Simulation summary

formula & space group & system & functional & remark & result & expt. \\
\hline
trigonal Ge3N4 & P31c & point defect Si_Ge (site 2 of 2), on 1 of 12 sublattice sites & r²SCAN & doubtful: it includes the strain energy of another functional's geometry & substitution energy E_sub -2.48 eV & - \\
ZnGeAs2 & - & (110) film, about 8 Å thick, with Bi for the outermost As & LDA & - & IP 4.54 eV & - \\
(110) tetragonal Al-Mn-Cu compound Al2MnCu surface & P4/mmm & 5.9 Å thick film & PET-OMat-S (machine-learned potential) & - & E_surf 1.50 J m-2 & - \\
(10-10) rhombohedral Ni-Ag compound NiAg surface & R-3m & 4.7 Å thick film & LDA & doubtful: it includes the strain energy of another functional's geometry & E_surf 1.84 J m-2 & - \\
rocksalt ZrN & - & - & PBE & - & near-Fermi-level density of states (DOS, window half-width ≈ 0.4 eV) 0.336 states/eV per atom & - \\
(110) tetragonal strontium palladium platinum arsenide SrPdPtAs2 surface & P4/nmm & 4.4 Å thick film & PBE & - & near-Fermi-level density of states (DOS, window half-width ≈ 0.2 eV) 0.590 states/eV per atom & - \\
hexagonal Rh-Al compound Rh3Al & P6_3/mmc & point defect v_Rh^0, calculated in a cell of 24 atoms & r²SCAN & - & near-Fermi-level density of states (DOS, window half-width ≈ 0.4 eV) 0.903 states/eV per atom & - \\
WSeTe & P63mc & sheet, 2 layers & HSE06 & - & computed lowest direct band-gap energy E_dir 1.381 eV & - \\
tetragonal NdOI & P4/nmm & sheet, number of layers: 1 & PBE+D3(BJ) & - & cleavage energy Ecl 0.32 J m-2 & - \\
InN & F-43m & (110) surface, 8.8 Å film & PBEsol & - & E_surf 1.46 J m-2 & - \\
rhombohedral ordered In0.6Ga0.4P0.4As0.6 & R3m & - & PET-OMAD-S (machine-learned potential) & - & elastic tensor component C44 26.35 GPa; isotropic Poisson ratio (VRH) 0.286; theoretical Vickers hardness (Hv, empirical model) 4.595 GPa; vL (polycrystal) 4.444 km s⁻¹; transverse sound velocity vt of the polycrystalline aggregate 2.434 km s⁻¹; Debye temperature from elastic wave velocities 276.6 K & - \\
(11-20) trigonal ordered Al2P0.5Sb0.5Bi surface & P3m1 & 8.7 Å thick film & r²SCAN & - & electron affinity χ 3.71 eV & - \\
(110) cubic AlAs surface & - & 4.1 Å thick film & PBE & - & E_surf 0.57 J m-2 & - \\
(10-10) trigonal Ru-Al compound RuAl2 surface & P-3m1 & 9.9 Å thick film & PET-OMat-S (machine-learned potential) & - & E_surf 1.52 J m-2 & - \\
Ta2GeTe & Imm2 & (010) surface, 3.6 Å film & PBEsol & - & mean nearest-neighbour (NN) spacing 2.601 angstrom; z_max − z_min of the slab's atomic positions 4.560 angstrom; shortest nearest-neighbor distance 2.507 angstrom & - \\
Cu & Fm-3m & neutral H interstitial, 27-atom cell & PBE & - & near-Fermi-level density of states (DOS, window half-width ≈ 0.4 eV) 0.282 states/eV per atom & - \\
(100) monoclinic indium oxide In2O3 surface & C2/m & 11.6 Å thick film & PBE & - & electron affinity χ 5.52 eV & In2O3 (Ia-3): electron affinity = 4.5 eV \\
CuPt & P4/mmm & - & RPBE & - & cell volume per atom 14.3 Å³/atom & - \\
monoclinic WTaGe2Si2 & Cm & - & PBEsol & - & computed energy band gap 0.00 eV & - \\
Bi3SbS6 & - & sheet & PBE & doubtful & IP 5.48 eV & - \\
trigonal aluminum vanadium carbide AlVC2 & P3m1 & - & MACE-MPA-0 (machine-learned potential) & - & elastic tensor component C44 62.29 GPa & - \\
(11-20) hexagonal tantalum indium sulfide TaInS2 surface & P-6m2 & 10.0 Å thick film & PBE & - & E_surf 1.00 J m-2 & - \\
monoclinic ordered InSe0.75S0.25 & Cm & - & PBE+D3(BJ) & - & average electron effective mass 0.08 m_0 & - \\
PtMnSeS3 & - & sheet & PBE & - & mean nearest-neighbour (NN) spacing 2.384 angstrom; z_max − z_min of the atomic positions 2.732 angstrom; length of lattice vector a 3.508 angstrom; b 6.066 angstrom; average distance from S to its 3 nearest neighbors 2.381 angstrom; average distance from Se to its 3 nearest neighbors 2.499 angstrom & - \\
rhombohedral CdSiN2 & R3m & point defect Cu_Cd, on 1 of 7 sublattice sites & PW91 & - & total spin moment per cell 1.074 μB; max. atomic spin moment ms 0.329 μB & - \\
tetragonal TlInSe2 & I4/mcm & neutral Tl-on-In antisite, 32-atom cell & PBEsol & - & average outward breathing displacement of the defect's nearest neighbours 0.072 angstrom; maximum change in position of a host atom 0.078 angstrom & - \\
VSe & P63/mmc & (10-10) surface, 6.3 Å film & PBE & - & computed energy band gap 0.00 eV & - \\
PtPd2Ni3Si3 & Amm2 & neutral Pd vacancy, 36-atom cell & PBEsol & - & near-Fermi-level density of states (DOS, window half-width ≈ 0.4 eV) 0.264 states/eV per atom & - \\
(010) orthorhombic ruthenium palladium germanide RuPdGe2 surface & Pmn2_1 & 17.4 Å thick film & PW91 & - & work function Φ 4.74 eV & - \\
(11-20) rhombohedral ordered PbS0.5Se0.5 surface & R-3m & 8.6 Å thick film & r²SCAN & - & IP 4.87 eV & - \\
rhombohedral ordered Ge0.75Si0.25 & R-3m & point defect v_Ge^0 (site 3 of 3), calculated in a cell of 32 atoms & PBE & - & average outward breathing displacement of the defect's nearest neighbours -0.195 angstrom; maximum change in position of a host atom 0.388 angstrom & - \\
(10-10) hexagonal ZnTe surface & P6_3mc & 3.7 Å thick film & PBEsol & - & computed energy band gap 2.21 eV & ZnTe (P63mc): band gap = 2.3 eV (nanostructure, micro-photoluminescence of single nanowires at room temperature) \\